Calculated properties

cubic lead scandium niobate
functional: SevenNet-0 (machine-learned potential)
volume: 13.9 Å³ per atom

Ta₂NbN₃ (P-6), +0.75% biaxial strain in the (0001) plane
functional: PBEsol
volume: 11.4 Å³ per atom

Bi₂MoO₆ (Aea2)
functional: PBEsol
volume: 13.8 Å³ per atom
experiment: Bi2MoO6 (Pca21): volume = 13.64 Å³/atom (diffraction)

Ga4AlInN6 (Cmmm), +1.6% uniaxial strain along [001]
functional: r2SCAN
volume: 9.9 Å³ per atom

Ti₃Rh₂Cu₂Al (Pmm2)
functional: MACE-MPA-0 (machine-learned potential)
volume: 14.7 Å³ per atom

KGe6 (Cmcm)
functional: PBEsol
volume: 22.9 Å³ per atom

Mo2Ru (P-3m1)
functional: HSE06
volume: 14.8 Å³ per atom

Pd₆NiAu (P4/mmm), spins alternating (001) planes
functional: r2SCAN
volume: 14.9 Å³ per atom

BaSrAg₂Au₂Sn₂Se₈ (P2), -2% biaxial strain in the (001) plane
functional: PBEsol
volume: 26.9 Å³ per atom

MnRuP (P-62m)
functional: HSE12s
remark: not the ground state
volume: 13.6 Å³ per atom

VTaO₄ (P2/c)
functional: r2SCAN
volume: 10.9 Å³ per atom

chalcopyrite AgGaS2 (I-42d), +1.6% biaxial strain in the (110) plane
functional: HSE06
volume: 22.1 Å³ per atom
experiment: unstrained AgGaS2 (I-42d): volume = 21.15 Å³/atom (diffraction)

SbO₂IF₈ (P2₁/c), at 4 GPa
functional: r2SCAN+D3(BJ)
volume: 11.9 Å³ per atom
experiment: SbO2IF8 (P21/c) at ambient pressure: volume = 14.60 Å³/atom (diffraction)

Y4AsP2Sb (Cmmm)
functional: MACE-MPA-0 (machine-learned potential)
volume: 25.1 Å³ per atom

C₁₀H₈N₂S₂ (P2₁/c), at 4.5 GPa
functional: HSE06+D3
volume: 8.9 Å³ per atom
experiment: C10H8N2S2 (P21/c) at ambient pressure: volume = 10.94 Å³/atom (153 K, diffraction)

Cu2ZnSnS4 (Ama2)
functional: r2SCAN
volume: 20.0 Å³ per atom
experiment: Cu2ZnSnS4 (I-4): volume = 20.02 Å³/atom (293 K, diffraction)